Simulation summary

At the r2SCAN+SOC level, Pd5Cu in P4/mmm shows a density of states within about 0.2 eV of the Fermi level of 1.619 states/eV per atom.
At the DFT (LDA) level, the calcium aluminum oxide Ca3AlO in Pm-3m (in the Ca3InO lattice) shows a density of states within about 0.2 eV of the Fermi level of 0.768 states/eV per atom.
According to AM05, Al3BP3Sb in P3m1 has a formation energy of 0.0 eV/atom.
According to hybrid DFT (HSE06), the potassium silver hydride KAgH2 in C2/m has a volume of 20 Å³/atom.
According to vdW-DF-cx, Ti2Si in P4/nmm has a density of states within about 0.2 eV of the Fermi level of 0.910 states/eV per atom.
At the hybrid DFT (HSE06) level, the Al-La-Y compound AlLa2Y in I-4m2 (remark: doubtful: the average over energy may be far from the value at the Fermi level itself, and can even change the other way) shows a density of states within about 0.2 eV of the Fermi level of 1.097 states/eV per atom.
At the HSE03 level, GaBAs2 in P3m1 (-1.2% biaxial strain in the (0001) plane) shows a calculated smallest direct gap of 0.867 eV.
At the DFT (PBEsol) level, the iron manganese boride Fe3MnB2 in Fmm2 shows a longitudinal speed of sound in a polycrystal of 7.584 km/s, a transverse speed of sound in a polycrystal of 4.575 km/s and an elastic Debye temperature of 735.8 K.
At the PBE0+SOC level, the barium silver gold oxide Ba2AgAuO4 in C2/m (sheared by +1.12% between the [100] and [001] axes) shows a lowest optical phonon at the zone centre (negative if imaginary) of 44.91 cm⁻¹.
At the hybrid DFT (HSE06) level, Mg2Cd2Se3S in P1 shows a calculated band gap of 2.4 eV.
According to DFT (PBEsol), Pb2CoZnO2Se2 in P3m1 (remark: not the ground state) has a volume of 20 Å³/atom.
At the rVV10 level, LiSe3S5 in P1 shows a density of states within about 0.4 eV of the Fermi level of 0.281 states/eV per atom, a shear modulus (Hill average) of 9.45 GPa, a Young's modulus (Hill average) of 25.26 GPa, a highest zone-centre vibration of the computed cell of 612.4 cm⁻¹, an energy of mixing from LiSe8 and LiS8 in the C2/m structure of 13.49 meV/atom and a Poisson's ratio (Hill average) of 0.337.
According to rVV10, bismuth(III) bromide in C2/m ((001) plane strained biaxially by +0.5%) has a volume of 36 Å³/atom. Experimentally, unstrained BiBr3 (C2/m) has a volume of 36.37 Å³/atom (diffraction).
At the DFT (PBEsol) level, the La-Ni-Zn compound LaNi4Zn2 in I4/mmm shows a lowest optical phonon at the zone centre (negative if imaginary) of 94.31 cm⁻¹, a resistivity from phonons at 300 K (in the basal plane) of 21.02 μΩ cm, a resistivity from phonons at 300 K (along c) of 49.41 μΩ cm, an electron-phonon coupling constant λ of 0.300 and an electrons' mean free path at 300 K of 5.489 nm.
According to DFT (PBEsol), rock-salt burnt lime has a static dielectric constant of 16. Measurements on it find a static permittivity of 11.1 (infrared dielectric response).
According to PET-OMAD-S (machine-learned potential), the bismuth gallium fluoride BiGaF6 in R-3 has a volume of 16 Å³/atom.